Crystal	Space group	System	Theory	Remark	Result	experiment
LaAgO	P4/nmm	(100) surface, 10.0 Å film	DFT (r2SCAN)	-	surface energy 0.75 J/m²	-
Cu2CdSnTe4	I-42m	Se substituting for Te, 1 in 16	r²SCAN+D3(BJ)-ATM	-	substitution energy -0.28 eV	-
BaHf2O5	No. 12	S substitutional on O (site 5 of 8), 1 in 30	optPBE-vdW	doubtful: it includes the strain energy of another functional's geometry	substitution energy 3.26 eV	-
AlHfPt5	No. 123	neutral native Al interstitial, 28-atom cell	DFT (PBEsol)	-	density of states within about 0.4 eV of the Fermi level 0.137 states/eV per atom	-
CrGaPd14	No. 123	neutral Pd vacancy (site 2 of 5), 32-atom cell	DFT (PBEsol)	doubtful	net spin moment of the cell 5.763 μB	-
Mg4PdBi	C2/c	-	DFT (PBEsol)	-	density of states within about 0.4 eV of the Fermi level 0.343 states/eV per atom	-
Ag4Cu(1 0 0) surface	No. 63	7.9 Å film	HSEsol	doubtful: it includes the strain energy of another functional's geometry	surface energy 1.08 J/m²	-
BaMg2Si2Sr	No. 99	neutral Ba vacancy, 24-atom cell	DFT (r2SCAN)	-	density of states within about 0.4 eV of the Fermi level 0.381 states/eV per atom	-
Cl5Cs4Tl	No. 79	-	DFT (PBEsol)	-	lowest optical phonon at the zone centre (negative if imaginary) 34.08 cm⁻¹	-
Ni6Sc2Si(0001) surface	No. 164	10.6 Å film	SG4	-	work function 4.51 eV	-
AsAu2BiCs4	No. 38	neutral Li in an interstitial position, 32-atom cell	r²SCAN+D3(BJ)	-	calculated widest gap near the Fermi level 0.948 eV; calculated gap between filled and empty levels 0.000 eV	-
PdPt14Ru	No. 123	neutral Pt vacancy (site 2 of 5), 32-atom cell	DFT (r2SCAN)	-	mean outward shift of the defect site's first shell of neighbours -0.064 Å; largest shift of a host atom 0.073 Å	-
AlCu5P	No. 123	Se substitutional on P, 1 in 4	r²SCAN-L	-	density of states within about 0.4 eV of the Fermi level 0.323 states/eV per atom	-
BaMgF4	Cmcm	(010) surface, 14.4 Å film	HISS+SOC	-	calculated band gap 9.75 eV	bulk BaMgF4 (Cmc21): optical gap = 9.5 eV (absorption onset from transmission and excitation spectra)
AgInMgS3	No. 8	-	DFT (PBEsol)	-	formation energy -0.74 eV per atom	-
tetragonal BaO3Ti	No. 99	Sr substitutional on Ba, 25% Sr	hybrid DFT (HSE06)	-	calculated widest gap near the Fermi level 3.380 eV; calculated gap between filled and empty levels 3.380 eV	undoped BaO3Ti (perovskite, P4mm): band gap = 3.3 eV (approximate)
α-CsO4Re(0 0 1) surface	No. 141	7.3 Å film	SevenNet-0 (machine-learned potential)	-	surface energy 0.13 J/m²	-
α-V2O5	Pmmn	-	DFT (r2SCAN)	-	lattice constant a 3.541 Å; lattice constant b 11.52 Å; lattice constant c 4.372 Å	a = 3.545, b = 11.498, c = 4.345 Å (diffraction, on the paper's own axes)
AgAu2GeSr(0 1 0) surface	No. 44	9.0 Å film	v2-sregTM	-	calculated band gap 0.00 eV	-
BaPo4Sr3	No. 221	-	hybrid DFT (HSE06)	-	shear modulus (Hill average) 18.05 GPa; Young's modulus (Hill average) 45.19 GPa; energy of mixing from BaPo and SrPo in the Fm-3m structure 15.28 meV/atom; Poisson's ratio (Hill average) 0.252; longitudinal speed of sound in a polycrystal 2.972 km/s; transverse speed of sound in a polycrystal 1.712 km/s	-
C4NbScTi2	No. 74	-	hybrid DFT (HSE06)	-	density of states within about 0.4 eV of the Fermi level 0.119 states/eV per atom	-
PbPd2	No. 62	-	DFT (PBEsol)	-	formation energy -0.24 eV per atom	-
Al2S2Se	No. 12	2D sheet, 4 layers	HSE06+D3	doubtful	electron effective mass 0.67 electron masses	-
As8Ga9N	No. 157	neutral Ga vacancy (site 1 of 4), 36-atom cell, from the pure elements	PET-OMat-S (machine-learned potential)	-	formation energy 2.72 eV	-